Computed values

tetragonal Ru-Ir-Ni compound RuIrNi (No. 107); GGA-PBEsol; volume: 12.7 A^3/atom
trigonal tungsten molybdenum nitride WMoN2 (No. 156); GGA-PBE; mean density of states in a window of roughly ±0.2 eV centred on EF: 0.348 states/eV per atom
tetragonal molybdenum tungsten oxide MoWO6 (No. 99), -2.4% uniaxial strain along [110]; GLLB-SC (remark: doubtful: the cells may differ in a second way, such as a distortion that only some of them made, so their differences needn't come from the stated change); hole eff. mass (directional harmonic avg.): 2.014 m_e
B2 FeCo, -1% uniaxial strain along [110]; WC; magnetic moment per atom: 2.25 μB per atom [lab value: unstrained FeCo (CsCl type (B2), Pm-3m): saturation moment per atom 2.35 μB (atomically ordered)]
cubic barium tantalum oxide BaTaO3 (No. 221); GGA-PBE (remark: doubtful); mean density of states in a window of roughly ±0.2 eV centred on EF: 0.234 states/eV per atom
hcp Ru, +1% biaxial strain in the (0001) plane, other dimensions held; GGA-PBEsol; frequency of the lowest Γ-point optical mode (negative values denote imaginary frequencies): 192.5 1/cm
CuAu-ordered AlInAs2 (P-4m2), -0.8% uniaxial strain along [110]; PBEsol+D3; electron effective mass: 0.06 m_e
SiGe (P3m1), +2% uniaxial strain along [0001]; GGA-PBEsol; theoretical minimum direct energy gap: 0.738 eV
tetragonal CdLiPO4 (No. 82); r²SCAN (remark: doubtful: it includes the strain energy of another functional's geometry); ΔEf: -2.26 eV atom⁻¹
tetragonal calcium lead hafnium oxide CaPbHf2O6 (No. 123); GGA-PBE; volume: 14.0 A^3/atom
purple plague (Al2Au) (No. 225); r²SCAN; volume: 18.2 A^3/atom [lab value: volume 18.00 Å³/atom (diffraction)]
ZrSSe, sheet, -1.6% biaxial strain in its plane; HSE06@PBE; theoretical minimum direct energy gap: 2.251 eV
ScTeCl, sheet, +1% uniaxial strain along a shortest lattice vector; DFT-LDA; hole eff. mass (directional harmonic avg.): 1.482 m_e
hexagonal tantalum phosphide TaP (No. 187), +2.4% biaxial strain in the (0001) plane; GGA-PBE; strain component in the direction normal to (0001): -1.634 %
cubic SrRuO3 (Pm-3m); GGA-PBEsol; mean density of states in a window of roughly ±0.2 eV centred on EF: 0.612 states/eV per atom; spin polarisation in the vicinity of the Fermi level: 10.61 %; highest spin magnetic moment among all atomic sites: 0.924 μB [lab value: SrRuO3 (Pnma): ordered moment 1.4 μB (for Ru, neutron powder diffraction)]
Cd2ZnTe3 (Imm2), -3% biaxial strain in the (010) plane, other dimensions held; PET-MAD-S 1.6 (machine-learned potential); E_strain: 18.34 meV atom⁻¹; mean biaxial stress (tension positive): -3.177 GPa
rhombohedral Zn2SSe (No. 166); GGA-PBEsol; density ρ: 5.896 g/cm^3; average distance from each atom to its closest neighbor: 2.554 Å; cell parameter a: 3.625 Å; c-axis lattice parameter: 35.90 Å; mean distance d_avg of the 6 nearest atoms from the Zn site: 2.573 Å
cubic GaP; PBE+D4; theoretical minimum direct energy gap: 1.792 eV [lab value: smallest direct gap 2.76 eV (300 K)]
orthorhombic Nb-Re compound NbRe3 (No. 65); GGA-PBEsol; density ρ: 17.76 g/cm^3; average distance from each atom to its closest neighbor: 2.678 Å; cell parameter a: 3.124 Å; b: 4.412 Å; c-axis lattice parameter: 8.840 Å; d_avg (Re site to first-shell neighbours): 2.840 Å
NbReS2Te2, sheet, +1.2% biaxial strain in its plane; GGA-PBEsol (remark: doubtful); EA: 3.74 eV
trigonal GeBi2Sb2Te7 (No. 164), +0.5% biaxial strain in the (0001) plane; rev-vdW-DF2; E_strain: 0.299 meV atom⁻¹; mean biaxial stress (tension positive): 0.343 GPa
orthorhombic vanadium niobium molybdenum oxide V2NbMoO8 (No. 65), +0.8% uniaxial strain along [001]; GGA-PBEsol; theoretical band gap: 0.00 eV
orthorhombic Ir-Rh compound IrRh (No. 47), -0.5% uniaxial strain along [001]; GGA-PBE; volume: 14.2 A^3/atom
β-CuCl; GGA-PBE; bulk modulus K: 48 GPa [lab value: CuCl (sphalerite, F-43m): bulk modulus 39.3 GPa]
monoclinic Sn2HfSiO8 (No. 10); GGA-PBEsol; mean distance d_avg of the 6 nearest atoms from the Sn site: 2.060 Å
hexagonal tantalum niobium nitride TaNbN2 (No. 187); LDA+SOC (remark: doubtful: it includes the strain energy of another functional's geometry); ΔEf: -1.52 eV atom⁻¹
Pt4Ni2Ge3 (Amm2), +1% uniaxial strain along [001]; PET-OMat-S (machine-learned potential) (remark: doubtful: it relaxed to a cell whose proportions differ from the given one's by over 8%); E_strain: 0.239 meV atom⁻¹; uniaxial tensile stress (negative in compression): 0.563 GPa
tetragonal Ti-Al-Cu compound TiAlCu2 (No. 99); EAM (force field) (remark: doubtful: it relaxed to a cell whose proportions differ from the given one's by over 8%); elastic stiffness constant C44: 57.21 GPa; Poisson's ratio (Hill): 0.366; longitudinal sound speed in the polycrystalline material: 4.586 km s⁻¹; speed of sound (shear waves, polycrystal): 2.111 km s⁻¹; θD from the mean sound velocity: 289.1 K
tetragonal barium scandium tin oxide BaSc2SnO6 (No. 123); GGA-PBE; mean density of states in a window of roughly ±0.2 eV centred on EF: 0.681 states/eV per atom
cubic Ta (No. 229); GGA-PBE; mean density of states in a window of roughly ±0.2 eV centred on EF: 1.348 states/eV per atom; average electron speed at the Fermi level: 5.879 10⁵ m/s; orientationally averaged unscreened plasma frequency: 8.730 eV; bulk resistivity × MFP, directional mean: 4.284 10⁻¹⁶ Ω m² [lab value: plasma energy 7.2 eV (295 K, Drude fit)]
wurtzite AlP (No. 186), -2.4% biaxial strain in the (11-20) plane; r²SCAN; cell parameter a: 3.809 Å; c-axis lattice parameter: 6.196 Å; density ρ: 2.422 g/cm^3; average distance from each atom to its closest neighbor: 2.336 Å; shortest P nearest-neighbour distance: 2.336 Å; maximum distance from P to its first-shell neighbors: 2.354 Å [lab value: unstrained AlP (sphalerite, F-43m): density 2.36 g/cm³ (X-ray density)]
rhombohedral Al2PAs (No. 160); GW (G0W0@PBE); theoretical minimum direct energy gap: 2.987 eV